DFT results

Pb3HgSe4 (P4/mmm) | BLYP | volume: 31.2 Å³ per atom
Ca6MoWO12 (R-3) | r2SCAN | lattice constant a: 9.375 Å | lattice constant c: 11.00 Å | density: 4.237 g/cm³ | mean distance to the nearest neighbour: 2.045 Å | shortest distance from W to its first shell of neighbours: 1.932 Å | longest distance from W to its first shell of neighbours: 1.932 Å
Lu$_4$ScCd$_5$ (P4/mmm, No. 123) | PBEsol | volume: 23.1 Å³ per atom
NiAg$_5$ (Cmmm, No. 65) | PBEsol | volume: 15.6 Å³ per atom
CuAlTiSe$_4$ (I$\bar{4}$, No. 82) | PBEsol | energy of formation: -0.69 eV per atom
SnSi$_2$O$_6$ (C222, No. 21) | SCAN (remark: doubtful: it includes the strain energy of another functional's geometry) | energy of formation: -2.50 eV per atom
AuCuZn$_2$ (Pmmn, No. 59), under biaxial strain of -2.4% in the (001) plane | r2SCAN (remark: without LO-TO splitting) | top optical phonon: 217 cm⁻¹
In4PAsBiSb (Pm) | r2SCAN0 (remark: doubtful) | calculated band gap: 0.37 eV
C$_{10}$H$_6$N$_4$O$_4$ (Fmmm, No. 69), under 1.5 GPa | r2SCAN+D3(BJ)-ATM | volume: 8.9 Å³ per atom [expt.: C10H6N4O4 (Fmmm) at ambient pressure: volume = 9.86 Å³/atom (293 K, diffraction)]
RaSnCl6 (R-3) | r2SCANh | calculated band gap: 4.01 eV
C6H2F4O2 (P21/c), at 1 GPa | mBEEF (remark: doubtful) | hole mass (harmonic mean over directions): 6.287 m_e
Ga$_3$Al$_2$As$_5$ (I$\bar{4}$m2, No. 119), ε_[100] = +1.5%, uniaxial | r2SCAN | hole mass (harmonic mean over directions): 0.182 m_e | energy relative to the unstrained cell: 1.834 meV/atom | uniaxial stress, positive in tension: 1.752 GPa
Al3In2N2Sb3 (Cm) | r2SCAN | density: 5.183 g/cm³ | mean distance to the nearest neighbour: 2.176 Å | lattice constant a: 13.23 Å | lattice constant b: 4.048 Å | lattice constant c: 9.707 Å | β of the conventional cell: 119.8 °
CsAgBr$_2$ (P4/nmm, No. 129) | PBEsol | bulk modulus: 18 GPa
NbPd$_2$Au (R$\bar{3}$m, No. 166), in the VPd$_2$Au lattice | PBEsol | density of states within about 0.2 eV of the Fermi level: 0.675 states/eV per atom | mean Fermi velocity: 5.741 10⁵ m/s | shear modulus (Hill average): 70.38 GPa | Young's modulus (Hill average): 194.2 GPa | elastic constant C11: 366.3 GPa | elastic constant C12: 239.7 GPa
W$_2$SnS$_6$ (P3m1, No. 156), -3% (0001) biaxial strain, out-of-plane dimension fixed | HSE06+D3(BJ) | calculated band gap: 0.43 eV